At the r2SCAN level, fluorite-type PbF2 shows a static k value of 29. Measurements on it find a static permittivity of 29 (fluorite, single crystal, 298 K).
At the r2SCAN+D3 level, Ta4AlC3 (space group P63/mmc) shows a lattice parameter a of 3.078 angstrom and a c of 24.522 angstrom. Experimentally, it has a = 3.09, c = 23.71 Å (β, 413 MAX phase).
According to B3LYP, B1 BaO (at the r2SCAN geometry) has a theoretical Eg (direct) of 3.78 eV. Measurements on it find a smallest direct gap of 3.98 eV (NaCl type, single crystal, 2 K, direct gap at X point).
According to r2SCAN, willemite (Zn2SiO4) has a lattice parameter a of 13.942 angstrom and a c of 9.289 angstrom. In experiments on it, a = 13.94, c = 9.309 Å (willemite (phenacite type), 298 K, X-ray diffraction).
According to r2SCAN-L, V5Ge3 (space group I4/mcm) has a ΔEf of -0.3 eV per atom. Measurements on it find a formation enthalpy of -331.8 kJ/mol (tetragonal, 298 K).
According to r2SCAN, Ir3Ge7-type Mo3Sb7 has a cohesive energy E_coh of 3.47 eV per atom.
According to r2SCAN-L, Tl3AsS4 (space group No. 62) has a volume of 29 Å3/atom. When it is measured, the volume is 27.39 Å³/atom (diffraction).
According to optB88-vdW, Gd(NO3)(OH)2 (space group No. 4) has a lattice parameter a of 6.321 angstrom, a lattice parameter b of 3.733 angstrom, a c of 7.739 angstrom and a unit cell parameter beta of 96.66 °.